Calculated properties

We ran BEEF-vdW on a (100)-oriented film of Mo2RuNi (t_film ≈ 8 Å, surface ∥ parent {110}_tet, Ag replacing the outermost Ni) and found that its density of states N(E) averaged over approximately E_F ± 0.2 eV is 1.031 states/eV per atom.

When substitutional tin on the germanium site in ZrPtGe [P63mc] (substituted fraction x = 1/12) is calculated with r2SCAN, the a-axis length is 4.315 Å, the c-axis lattice parameter is 6.770 Å, the mean dopant–neighbour distance over the 10 closest atoms is 2.912 Å and the lattice volume change on a per-atom basis is 1.176 %.

When substitutional arsenic on the phosphorus site in H3Sn2PCO3Cl2 [P-1] (substituted fraction x = 1/4) is calculated with rVV10, the energy of substitution is 3.2 eV.

We ran PET-MAD-S 1.6 (machine-learned potential) on a neutral Sn vacancy in Mg2YSnN [P4/mmm] (30-atom cell, from the pure elements) and found that its E_form is 3.0 eV.

When Sr2Ag2Zn [C2/m] is calculated with r2SCAN, the Debye temperature from elastic wave velocities is 185.5 K.

We ran BEEF-vdW on a (100)-oriented Cs2RhF4Cl2 surface [I4/mmm] (t_film = 13.8 Å) and found that its IP is 6.5 eV.

We ran PBEsol on Fr2WOCl5 [I4mm] and found that its calculated electronic band gap is 0.0 eV.

When a neutral Ag-on-Hf antisite in HfAgZn [P-62m] (27-atom cell, from the pure elements) is calculated with PBEsol, the E_form is 0.9 eV.

We ran SevenNet-l3i5 (machine-learned potential) on a (100)-oriented BaFe2Se4 surface [I4/m] (t_film = 7.7 Å) and found that its surface energy per unit area is 0.1 J/m2.

When ordered Ga0.8Al0.2As [Imm2] is calculated with MACE-MPA-0 (machine-learned potential) (remark: without LO-TO splitting), the highest Γ-point phonon frequency is 332 cm-1.

When a (11-20)-oriented ordered Ba0.5Sr0.25Ca0.25 surface [R3m] (t_film = 8.3 Å) is calculated with rev-vdW-DF2, the electron work function is 2.3 eV.

We ran PBEsol on IrCo4 [I4/m] (remark: without LO-TO splitting) and found that its highest Γ-point phonon frequency is 252 cm-1.

We ran PBEsol on a (100)-oriented BaAgSb surface [I41md] (t_film = 9.4 Å) and found that its electron work function is 3.0 eV.

When L12 CoPt3 is calculated with PBEsol+DMFT, the max. long-lived d moment (PM state) is 1.763 μ_B and the largest instantaneous d-shell moment m_inst is 1.987 μ_B.

We ran r2SCAN on a neutral copper vacancy (next to 11 Cu and 1 P) in Cu8P [I4/mmm] (27-atom host supercell) and found that its density of states N(E) averaged over approximately E_F ± 0.4 eV is 0.316 states/eV per atom.

When a (010)-oriented Zr2AlSi2 surface [C2/c] (t_film = 5.2 Å) is calculated with optB88-vdW (remark: doubtful: the k-mesh, or the interpolation on it, may be too coarse), the electron work function is 3.7 eV.

We ran N12 on the (100) surface of RaAgPoF [P4/nmm] (7.0 Å film) and found that its surface energy per unit area is 0.3 J/m2.

We ran M06-2X on substitutional indium on the zinc site (next to 2 S and 2 Se) in ordered Cd0.4Zn0.6S0.4Se0.6 [Imm2] (substituted fraction x = 1/9) (remark: doubtful: a hybrid seldom loses a moment, so this one has probably kept a false state from its start) and found that its calculated largest gap near E_F is 3.035 eV, its calculated HOMO-LUMO gap is 0.000 eV, its total spin moment m_s of the cell is 0.000 μ_B and its maximum spin magnetic moment on a single atom is 0.045 μ_B.

We ran sX-LDA on the (101) surface of Pd2Ge [I4/mmm] (13.3 Å film) and found that its electron work function is 4.8 eV.

When a neutral cadmium vacancy in Cd2OTe [I-42d] (32-atom host supercell) is calculated with r2SCAN-L, the density of states N(E) averaged over approximately E_F ± 0.4 eV is 0.154 states/eV per atom.

We ran HSE06 on CdHgSSe [Pmn21] and found that its calculated largest gap near E_F is 0.886 eV and its calculated HOMO-LUMO gap is 0.886 eV.

We ran vdW-DF-C09 on a neutral O vacancy (site 6 of 8) in CaLa3Ti4O12 [Pm] (40-atom cell, from the pure elements) (remark: doubtful: it includes the strain energy of another functional's geometry) and found that its E_form is 6.8 eV.

We ran HISS on substitutional chlorine on the oxygen site (next to 2 Mo) in La2Mo2O7 [I41/amd] (substituted fraction x = 1/28) and found that its total spin moment m_s of the cell is 17 μ_B and its maximum spin magnetic moment on a single atom is 1.632 μ_B.

When F substituting for O in LiH2OCl [Pmma] (1 in 8) is calculated with r2SCAN (remark: doubtful: the cell's symmetry or starting geometry may have kept it from a lower structure), the mean dopant–neighbour distance over the 2 closest atoms is 1.405 Å and the lattice volume change on a per-atom basis is 6.673 %.

We ran r2SCAN+rVV10 on a neutral barium vacancy (site 1 of 2) in Ba3YHf2O9 [P-3m1] (30-atom host supercell, chemical potentials taken from the elemental phases) and found that its E_form is 10.4 eV.

When a (110)-oriented AgBi3O4Br2 surface [Amm2] (t_film = 3.9 Å) is calculated with HSE12 (remark: doubtful: it includes the strain energy of another functional's geometry), the surface energy per unit area is 0.4 J/m2.

We ran PET-OMat-S (machine-learned potential) on Zr3MoN6 [Cmc21] and found that its formation energy per atom is -1.3 eV per atom.

When a neutral sulfur vacancy (next to 3 Cr and 1 In) in AuInCr4S8 [F-43m] (28-atom host supercell, chemical potentials taken from the elemental phases) is calculated with r2SCAN-L (remark: doubtful: it includes the strain energy of another functional's geometry), the E_form is 2.6 eV.

We ran PET-OMat-S (machine-learned potential) on KNa2P [Fm-3m] and found that its longitudinal acoustic velocity (polycrystalline average) is 4.322 km s⁻¹, its polycrystalline transverse sound velocity is 2.409 km s⁻¹ and its Debye temperature from elastic wave velocities is 276.8 K.

We ran OFR2 on a (100)-oriented IrCo4Al5 surface [Cmmm] (t_film = 8.1 Å) and found that its electron work function is 4.9 eV.

In the lab, HoRu2Si2 (I4/mmm) shows a volume of 16.37 Å³/atom (diffraction). When HoRu2Si2 [I4/mmm] is calculated with r2SCAN, the mean atomic volume is 16 Å³ per atom.

When CsPSSe2 [Immm] is calculated with r2SCAN, the formation energy per atom is -0.7 eV per atom.